Calculated properties

With HSE06, we obtain for γ-MgH2 in Pbcn (+1% biaxial strain in the (001) plane) a computed smallest direct gap of 4.841 eV.
Calculations on ZnGa₂Se₄ in Ama2, orthorhombic with PBE+U yield a computed smallest direct gap of 0.921 eV. Measurements on ZnGa2Se4 (defective stannite, I-42m) find a band gap of 2.44 eV (single crystal, 0 K, temperature-dependent optical absorption).
Calculations on CdI2-type SnSe₂ with r2SCAN+rVV10 yield a computed smallest direct gap of 1.471 eV. Experimentally, it has a smallest direct gap of 1.62 eV (CdI2 type, single crystal, 300 K, forbidden direct transitions, optical absorption edge).
Calculations on Ga₆Al₂NP₇ in Pm, monoclinic (under biaxial strain of -0.8% in the (100) plane) with rSCAN yield a computed smallest direct gap of 1.028 eV.
Calculations on AlIn₅PAs₅ in Pm, monoclinic with PBE0 yield a computed smallest direct gap of 1.434 eV.
Calculations on PbSnO₃ in Amm2, orthorhombic with GW (G0W0 from PBEsol) yield a computed smallest direct gap of 2.900 eV. In experiments on PbSnO3 (Fd-3m), the band gap is 2.8 eV (powder, UV-vis diffuse reflectance).
Calculations on SnSi₂O₆ in C222, orthorhombic (at 7.5 GPa) with PBE0@PBE yield a computed smallest direct gap of 5.873 eV.
With LDA, we obtain for ZrSiO₄ in Amm2, orthorhombic a computed smallest direct gap of 4.816 eV.